Simulation summary

Within PBE0-1/3, Rb2FeBr5 (I4mm) (remark: not the ground state) is found to have a calculated bandgap energy of 4.09 eV. Within HSE06+D3, monoclinic C16H12S2 (#4) is found to have a calculated bandgap energy of 3.55 eV. orthorhombic CuFO2 (#20) was studied in HSE06+D3(BJ) (remark: doubtful), where its calculated bandgap energy equals 0.44 eV. orthorhombic AlIn5P3Sb3 (#38) was studied in r2SCAN+rVV10, where its calculated bandgap energy equals 0.00 eV. Within r2SCAN-L, orthorhombic FeInSi2 (#63) is found to have a calculated bandgap energy of 0.00 eV. Within r²SCAN, orthorhombic BaBi2Sn (#63) (+2% (100) biaxial strain) is found to have a calculated bandgap energy of 0.00 eV. In2Ga4AlSb7 (R3m) was studied in vdW-DF-cx, where its calculated bandgap energy equals 0.00 eV. rhombohedral AuGa3Zr2 (#166) (+2.4% (11-20) biaxial strain) was studied in HSE06, where its calculated bandgap energy equals 0.00 eV. Within r2SCAN+SOC, tetragonal MoPtTi2 (#123) is found to have a calculated bandgap energy of 0.00 eV. Within r²SCAN, tetragonal BaCdNaSb (#129) is found to have a calculated bandgap energy of 0.00 eV. Within r²SCAN, cubic Ba6O8Sn (#225) (lattice parameters set to Sr6SnO8 values) is found to have a calculated bandgap energy of 1.73 eV. rhombohedral Mn6STe5 (#146) (ε_[11-20] = +0.8%, uniaxial) was studied in HSE06, where its calculated bandgap energy equals 1.64 eV. In the lab, Ge3Mn5 (P63/mcm) shows a band gap of 0 eV (metallic, no gap). Within PBEsol+DMFT, hexagonal Ge3Mn5 (#193) is found to have a calculated bandgap energy of 0.00 eV. Experiment gives unstrained VO2 (phase not stated) a band gap of 0.61 eV (semiconducting phase, from analysis of transport data, electrical measurements). O2V(R) (ε_[110] = -3%, uniaxial) was studied in BEEF-vdW, where its calculated bandgap energy equals 0.00 eV. Within HSE06, tetragonal CdLiRbSe2 (#119) is found to have a calculated bandgap energy of 2.51 eV. Within MS2, orthorhombic GeTi (#65) (lattice parameters set to TiSi values) is found to have a calculated bandgap energy of 0.00 eV. Within HSE06, La3Pt2CuIn3 (P-62m) (+1.5% shear strain between [0001] and [1-100]) is found to have a calculated bandgap energy of 0.00 eV. Experiment gives unstrained HfSi2 (Cmcm) a band gap of 0 eV (metallic, no gap). Within HSE06, hexagonal HfSi2 (#180) (lattice parameters set to TiSi2 values) is found to have a calculated bandgap energy of 0.00 eV. cubic CoMnPtSn (#216) was studied in LDA, where its calculated bandgap energy equals 0.00 eV. Within HSE12s, Cs2MnCl5Br (I4mm) (spins parallel) is found to have a calculated bandgap energy of 1.61 eV. O3-NaO2Sc (+6.75% shear deformation between [0001] and [1-100]) was studied in GGA-PBEsol, where its calculated bandgap energy equals 3.92 eV. Experiment gives AlNb3 (Pm-3n) a band gap of 0 eV (a metal, no gap). A15 AlNb3 was studied in GGA-PBEsol, where its calculated bandgap energy equals 0.00 eV. H3PO4 (Cm) was studied in HSE06+D3 (remark: doubtful: it relaxed to a cell whose proportions differ from the given one's by over 8%), where its calculated bandgap energy equals 7.82 eV. Within HSE06, tetragonal HgNiPt4 (#123) (lattice parameters set to Pt4NiZn values) is found to have a calculated bandgap energy of 0.00 eV. As measured, unstrained NiTi (phase not stated) has a band gap of 0 eV (metallic, no gap). R-phase NiTi (#147) (ε_[0001] = -1%, uniaxial) was studied in HSE06, where its calculated bandgap energy equals 0.00 eV. Within HSE06, cubic MoNb2Ru (#225) is found to have a calculated bandgap energy of 0.00 eV. Within BLYP, tetragonal Mn2P2Sc (#139) is found to have a calculated bandgap energy of 0.00 eV. Experiment gives CSi (2H, P63mc) a band gap of 3.3 eV (indirect). orthorhombic CSi (#44) was studied in HSE06, where its calculated bandgap energy equals 0.00 eV. Within evGW@r2SCAN, rhombohedral GeIn4O14Si3 (#166) is found to have a calculated bandgap energy of 4.15 eV. Within GGA-PBEsol, LuAg2O4 (I41/a) is found to have a calculated bandgap energy of 0.00 eV. Within HSE06, orthorhombic Co2NbRu2Ta (#44) is found to have a calculated bandgap energy of 0.00 eV. orthorhombic CaP2SrZn (#36) was studied in HSE06, where its calculated bandgap energy equals 1.57 eV.